DFT results

Within PET-OMat-S (machine-learned potential), RhCu5 in #65 is found to have a B0 of 158 GPa. Within r2SCAN, SrTiH4 in #166 is found to have a B0 of 71 GPa. Within PET-MAD-S 1.6 (machine-learned potential), LiAgScAlSe4 in #40 is found to have a B0 of 39 GPa. Within PET-OMat-S (machine-learned potential), LaPt3B in #99 is found to have a B0 of 161 GPa. TaRh in P4/mmm was studied in PBEsol, where its B0 equals 262 GPa. Lu3Pb7 in Cmmm was studied in PBEsol, where its B0 equals 58 GPa. Within SevenNet-0 (machine-learned potential), RbUF6 in #148 is found to have a B0 of 12 GPa. Within PBEsol, TaCu5 in C2/m is found to have a B0 of 175 GPa. WTiS4 in P-6m2 was studied in r2SCAN+D3(BJ), where its B0 equals 56 GPa. MoCu3RuNi3 in #8 was studied in SevenNet-0 (machine-learned potential), where its B0 equals 199 GPa. IrBO3 in R-3c was studied in PBEsol, where its B0 equals 249 GPa. SrCuMnGe2 in #119 was studied in MACE-MPA-0 (machine-learned potential), where its B0 equals 60 GPa. Within PBEsol, Ta3Pt2Ni in #11 is found to have a B0 of 235 GPa. L12 Ni3Sn in Pm-3m was studied in r2SCAN, where its B0 equals 186 GPa. Experimentally, AuCu3 (Pm-3m) has a bulk modulus of 152 GPa. Within PBEsol, L12 AuCu3 in #221 is found to have a B0 of 168 GPa. Within PBEsol+D3, CsNa2Bi in #225 is found to have a B0 of 17 GPa. Within PBEsol, GdIG (Gd3Fe5O12) (remark: doubtful: the run may have ended in a false, metastable or unconverged electronic or spin state) is found to have a B0 of 173 GPa. La3Pt2CuIn3 in #189 was studied in PBEsol, where its B0 equals 89 GPa. MgZn3STe3 in #38 was studied in PET-OMat-S (machine-learned potential), where its B0 equals 42 GPa. Within MACE-MPA-0 (machine-learned potential), TiPt2Al in P4/mmm (on the lattice of TiCu2Al) is found to have a B0 of 345 GPa. Bi4Se3 in #12 was studied in PBEsol, where its B0 equals 32 GPa. Measurements on MgS (Fm-3m) find a bulk modulus of 78.9 GPa. MgS in #186 (input structure in space group P63mc) was studied in r2SCAN, where its B0 equals 61 GPa. MgZrPd2 in #225 was studied in PET-MAD-S 1.6 (machine-learned potential), where its B0 equals 112 GPa. CdGa4Sb4Se in Cm was studied in SevenNet-0 (machine-learned potential), where its B0 equals 40 GPa.